First-principles data

Zr4NiSi4 [C2/m] by PET-OMat-S (machine-learned potential) (remark: without LO-TO splitting) -> highest optical phonon frequency at Γ 400 1/cm
Ta₇Si [I4/mmm, tetragonal] by MACE-MPA-0 (machine-learned potential) (remark: without LO-TO splitting) -> highest optical phonon frequency at Γ 233 1/cm
Sb₃GaN₄ [P3m1, trigonal] by r²SCAN (remark: without LO-TO splitting) -> highest optical phonon frequency at Γ 674 1/cm
Bi₅SiS₄ [I4/m, tetragonal] by PET-OMAD-S (machine-learned potential) (remark: without LO-TO splitting) -> highest optical phonon frequency at Γ 234 1/cm
C₂₂H₄F₈O₂ [P-1, triclinic], under 2 GPa by PET-MAD-S 1.6+D3(BJ) (machine-learned potential) (remark: without LO-TO splitting) -> highest optical phonon frequency at Γ 3238 1/cm
Cs2ZnClI3 [Immm] by PET-OMat-S (machine-learned potential) (remark: without LO-TO splitting) -> highest optical phonon frequency at Γ 135 1/cm
VAg3 [Pm-3m] by SevenNet-0 (machine-learned potential) (remark: without LO-TO splitting) -> highest optical phonon frequency at Γ 216 1/cm
chalcopyrite MgSiN₂, (001) plane strained biaxially by -1.2% by GGA-PBEsol (remark: without LO-TO splitting) -> highest optical phonon frequency at Γ 870 1/cm [expt.: unstrained MgSiN2 (wurtzite-derived orthorhombic, Pna21): highest zone-centre phonon 1026 cm⁻¹ (powder, Raman)]
CaMg₂P₂ [I4/mmm, tetragonal] by MACE-MPA-0 (machine-learned potential) (remark: without LO-TO splitting) -> highest optical phonon frequency at Γ 338 1/cm
Ba₂Y₂O₅ [P4/mmm, tetragonal] by SevenNet-0 (machine-learned potential) (remark: without LO-TO splitting) -> highest optical phonon frequency at Γ 645 1/cm
ZrTi₂N [Cmmm, orthorhombic] by GGA-PBEsol (remark: without LO-TO splitting) -> highest optical phonon frequency at Γ 650 1/cm
Zr₂BAs [Cmcm, orthorhombic] by PET-OMat-S (machine-learned potential) (remark: without LO-TO splitting) -> highest optical phonon frequency at Γ 424 1/cm
CrFeRhGe [F-43m] by HSE (remark: doubtful: the run may have ended in a false, metastable or unconverged electronic or spin state; without LO-TO splitting) -> highest optical phonon frequency at Γ 279 1/cm
Ta₂Co₃Al [Cmmm, orthorhombic] by EAM (force field) (remark: without LO-TO splitting) -> highest optical phonon frequency at Γ 283 1/cm
Nb15Ga [Pm-3m] by MACE-MPA-0 (machine-learned potential) (remark: without LO-TO splitting) -> highest optical phonon frequency at Γ 211 1/cm
Ir₂PtNi [P4/mmm, tetragonal] by MACE-MPA-0 (machine-learned potential) (remark: without LO-TO splitting) -> highest optical phonon frequency at Γ 227 1/cm
Pb6CdSTe6 [R3m] by PET-MAD-S 1.6 (machine-learned potential) (remark: without LO-TO splitting) -> highest optical phonon frequency at Γ 195 1/cm
ZrInAl₂ [P4/mmm, tetragonal] by vdW-DF2 (remark: without LO-TO splitting) -> highest optical phonon frequency at Γ 251 1/cm
LiLaS₂ [R-3m, rhombohedral] by HSE (remark: without LO-TO splitting) -> highest optical phonon frequency at Γ 275 1/cm
C₂H₆Cl₅TaTe [Cmc2₁, orthorhombic] by MACE-MPA-0+D3(BJ) (machine-learned potential) (remark: without LO-TO splitting) -> highest optical phonon frequency at Γ 3147 1/cm
Ag₂Ge₃ [P6₃/mmc, hexagonal] by r²SCAN (remark: doubtful: it relaxed to a cell whose proportions differ from the given one's by over 8%; without LO-TO splitting) -> highest optical phonon frequency at Γ 214 1/cm
MnPd₂Ni₆ [C2/m, monoclinic] by PET-OMat-S (machine-learned potential) (remark: without LO-TO splitting) -> highest optical phonon frequency at Γ 261 1/cm
C₁₀H₆B₂F₄N₄ [C2/m, monoclinic] by HSE06+D3(BJ) (remark: without LO-TO splitting) -> highest optical phonon frequency at Γ 3484 1/cm
Nb₃W₂ [I4/mmm, tetragonal] by HSE (remark: without LO-TO splitting) -> highest optical phonon frequency at Γ 253 1/cm